DFT results

PBE+D3(BJ) gives a sheet of TaHfSe4 (P2/m) (thickness of 2 layers) a cleavage energy of 0.55 J m-2. MEAM (force field) gives the (100) surface of Al2NiCo (Pmma) (film thickness 4.0 Å) a surface energy γ of 1.49 J m-2. SevenNet-l3i5 (machine-learned potential) gives NbAlSr2O6 (P4/mmm) an average volume per atom of 12.5 Å³ per atom. r²SCAN+D4 gives a sheet of InBi4SbTe9 (Cm) (thickness of 2 layers) (remark: doubtful) an electron affinity of 4.80 eV. PET-OMat-S+D3(BJ) (machine-learned potential) gives a neutral P interstitial in GaAl2PAs2 (Pm) (24-atom cell, from the pure elements) an energy of formation of 2.92 eV. DFT (PBE) gives the (11-20) surface of In4CdAs4S (R3m) (film thickness 8.7 Å) an ionisation energy of 5.05 eV. DFT (LDA) gives C substituting for N (site 2 of 4) in α-Si3N4 (P31c) (1 in 16) a calculated maximum gap around the Fermi energy of 2.985 eV and a calculated highest occupied to lowest unoccupied eigenvalue gap of 0.000 eV. Experiment gives undoped Si3N4 (P31c) an optical gap of 5.6 eV (powder, diffuse reflectance edge). optB86b-vdW predicts that the (110) surface of InLi (Pm-3m) (film thickness 9.4 Å) has a work function Φ of 3.56 eV.